Simulation summary

MACE-MPA-0 (machine-learned potential) gives Sr2RuNbO6 in P4/mmm (remark: without LO-TO splitting) a highest Γ-point phonon frequency of 586 1/cm.
SevenNet-0 (machine-learned potential) predicts that Na2AgCuO4 in Amm2, orthorhombic (remark: without LO-TO splitting) has a highest Γ-point phonon frequency of 558 1/cm.
DFT-LDA gives AlW in Cmmm, orthorhombic (remark: without LO-TO splitting) a highest Γ-point phonon frequency of 366 1/cm.
PET-OMat-S (machine-learned potential) gives CoPtNiAl in Pmmm, orthorhombic (remark: without LO-TO splitting) a highest Γ-point phonon frequency of 306 1/cm.
PET-MAD-S 1.6 (machine-learned potential) predicts that ordered Hf0.75Zr0.25C in P4/mmm, tetragonal (using the Hf3TiC4 cell parameters) (remark: without LO-TO splitting) has a highest Γ-point phonon frequency of 645 1/cm.
GGA-PBEsol gives YNbO4 in P2/c (remark: without LO-TO splitting) a highest Γ-point phonon frequency of 793 1/cm. Experimentally, YNbO4 (M fergusonite (monoclinic), C2/c) has a highest zone-centre phonon of 815 cm⁻¹ (powder, Raman-active modes only, Raman spectroscopy).
PET-OMat-S+D3(BJ) (machine-learned potential) gives Cd2MgSeTe2 in P3m1 (remark: without LO-TO splitting) a highest Γ-point phonon frequency of 296 1/cm.
PET-MAD-S 1.6 (machine-learned potential) gives Ba2Li2CS in P-6m2, hexagonal (remark: without LO-TO splitting) a highest Γ-point phonon frequency of 420 1/cm.
PBE+D3(BJ) gives 3R-WS2 in R3m (+0.8% uniaxial strain along [11-20]) (remark: without LO-TO splitting) a highest Γ-point phonon frequency of 430 1/cm. As measured, unstrained WS2 (P63/mmc) has a highest zone-centre phonon of 438.3 cm⁻¹ (powder, 300 K, infrared reflectance).
PET-OMat-S (machine-learned potential) predicts that PbSi3C2Ge2 in P3m1, trigonal (remark: without LO-TO splitting) has a highest Γ-point phonon frequency of 705 1/cm.
PET-OMat-S (machine-learned potential) predicts that ordered ZnS0.5Se0.5 in P6_3mc, hexagonal (biaxially strained by +1% in the (0001) plane) (remark: without LO-TO splitting) has a highest Γ-point phonon frequency of 314 1/cm.
DFT-LDA predicts that ordered Sn0.5Ge0.5 in P6_3mc, hexagonal (remark: without LO-TO splitting) has a highest Γ-point phonon frequency of 240 1/cm.